Calculated properties

PET-MAD-S 1.6 (machine-learned potential) run on ScInGaN3 [P3m1], at 6 GPa finished: mean lattice thermal conductivity at 300 K = 8.168 W/(m K), lattice thermal conductivity across the c axis at 300 K = 8.301 W/(m K), lattice thermal conductivity along the c axis at 300 K = 7.903 W/(m K), mean lattice thermal conductivity at 300 K with a single isotope of each element = 8.190 W/(m K)
PET-OMat-S (machine-learned potential) run on phenacite-type Ge3N4 finished: mean lattice thermal conductivity at 300 K = 45.81 W/(m K), lattice thermal conductivity across the c axis at 300 K = 29.60 W/(m K), lattice thermal conductivity along the c axis at 300 K = 78.25 W/(m K), mean lattice thermal conductivity at 300 K with a single isotope of each element = 52.31 W/(m K)
r2SCAN run on rock-salt BaTe finished: mean lattice thermal conductivity at 300 K = 8.592 W/(m K), mean lattice thermal conductivity at 300 K with a single isotope of each element = 8.898 W/(m K)
r2SCAN run on ordered Sn0.25Si0.75 [P-6m2] (remark: doubtful) finished: mean lattice thermal conductivity at 300 K = 47.00 W/(m K), lattice thermal conductivity along the c axis at 300 K = 25.86 W/(m K), mean lattice thermal conductivity at 300 K with a single isotope of each element = 52.67 W/(m K)
PBEsol run on K3OI [P4/mmm] finished: mean lattice thermal conductivity at 300 K = 0.742 W/(m K), mean lattice thermal conductivity at 300 K with a single isotope of each element = 0.743 W/(m K)
PET-OMat-S (machine-learned potential) run on AlBN2 [R3m], +1.5% uniaxial strain along [0001] finished: mean lattice thermal conductivity at 300 K = 32.93 W/(m K), lattice thermal conductivity across the c axis at 300 K = 36.05 W/(m K), mean lattice thermal conductivity at 300 K with a single isotope of each element = 33.44 W/(m K)
PET-MAD-S 1.6 (machine-learned potential) run on KTlZn2F6 [Fm-3m] finished: mean lattice thermal conductivity at 300 K = 1.865 W/(m K), mean lattice thermal conductivity at 300 K with a single isotope of each element = 1.871 W/(m K)
r2SCAN run on YVO4 [I41/amd] finished: mean lattice thermal conductivity at 300 K = 9.316 W/(m K), lattice thermal conductivity across the c axis at 300 K = 8.194 W/(m K), lattice thermal conductivity along the c axis at 300 K = 11.56 W/(m K), mean lattice thermal conductivity at 300 K with a single isotope of each element = 9.327 W/(m K) [expt.: thermal conductivity 8.9 W/(m K) (in the basal plane, 295 K, quasi-one-dimensional flash method), thermal conductivity 9.5 W/(m K) (single crystal, along c, undoped, approximate literature average)]